Computed values

r2SCAN+rVV10 run on AuTeI3 (C2/m, monoclinic) finished: calculated bandgap = 1.10 eV
r2SCAN run on AgNi2Cl7 (P-3) finished: calculated bandgap = 0.30 eV
r2SCAN+D4 run on GaSiTe (R-3m, rhombohedral) finished: calculated bandgap = 0.86 eV
r2SCAN+rVV10 run on RbSnBr3 (R3c, rhombohedral) finished: calculated bandgap = 2.39 eV
HSE06 run on TiBeSi (P63/mmc) finished: calculated bandgap = 0.00 eV
r2SCAN run on ZrMnCoRh (F-43m, cubic) finished: calculated bandgap = 0.00 eV
r2SCAN run on Ca2Y3Ni3Si7 (Amm2, orthorhombic) finished: calculated bandgap = 0.00 eV
r2SCAN+rVV10 run on Ce4BiO4Cl (Cmmm, orthorhombic) finished: calculated bandgap = 0.08 eV
r2SCAN run on Al2CrS4 (I-4, tetragonal) finished: calculated bandgap = 0.63 eV
r2SCAN0 run on kalsilite (KAlSiO4) (P63, hexagonal) finished: calculated bandgap = 7.46 eV
r2SCAN+U run on Sr2VMoO6 (P21/c, monoclinic) finished: calculated bandgap = 0.47 eV
HSE06 run on KNa4BiO5 (C2/m) finished: calculated bandgap = 2.33 eV
r2SCAN run on YAl (Pm-3m, cubic) finished: calculated bandgap = 0.00 eV
HSE06 run on RbPbCl3 (Cmmm, orthorhombic) finished: calculated bandgap = 4.15 eV
HSE06 run on CuMgAlCl6 (P1, triclinic) finished: calculated bandgap = 4.35 eV
HSE06 run on Rb2NiSb2 (Cmcm, orthorhombic) finished: calculated bandgap = 1.21 eV
HSE06 run on PrOI (P4/nmm, tetragonal) (remark: 4f levels left out) finished: calculated bandgap = 4.68 eV
HSE06 run on MgSiN2 (Pmc21, orthorhombic) finished: calculated bandgap = 4.75 eV; vs lab value: MgSiN2 (wurtzite-type superstructure, orthorhombic, Pna21): band gap = 5.6 eV (powder, X-ray absorption and emission spectroscopy)
DD-r2SCANH with spin-orbit coupling run on Te2SO7 (Pmn21, orthorhombic) finished: calculated bandgap = 5.92 eV
HSE06 run on Cs6PtSeI2 (P4mm, tetragonal) finished: calculated bandgap = 2.19 eV
PBEsol run on Tl2AgBSe4 (P-1, triclinic) finished: calculated bandgap = 0.25 eV
r2SCAN+rVV10 run on Rb3As7 (Cm, monoclinic) finished: calculated bandgap = 1.63 eV
HSE06 run on La3AuSb2Te3 (Pmmn, orthorhombic) finished: calculated bandgap = 0.00 eV
GW (G0W0@HSE06) run on CsCaBi (P4/nmm, tetragonal), start: HSE06 finished: calculated bandgap = 2.15 eV
r2SCAN run on CsNaLi2(N3)4 (C2, monoclinic) finished: calculated bandgap = 4.83 eV
r2SCAN run on Li2BaGeS4 (I-42m, tetragonal) finished: calculated bandgap = 2.59 eV; vs lab value: band gap = 3.66 eV (powder)
HSE06 run on AsHBr2 (P21, monoclinic) finished: calculated bandgap = 3.58 eV
r2SCAN+rVV10 run on Ba4CaO5 (R-3m, rhombohedral) finished: calculated bandgap = 2.41 eV
GW (G0W0@r2SCAN) run on α-quartz SiO2 (P3221, trigonal) finished: calculated bandgap = 9.75 eV; vs lab value: band gap = 8.9 eV (α-quartz)
PBEsol run on Li2CoS2 (I212121) finished: calculated bandgap = 0.10 eV
an optimally tuned hybrid with spin-orbit coupling run on Ca4SeS3 (P2/c, monoclinic) finished: calculated bandgap = 4.01 eV
an optimally tuned hybrid with spin-orbit coupling run on vacancy-ordered double perovskite Rb2PdBr6 (Fm-3m) finished: calculated bandgap = 2.01 eV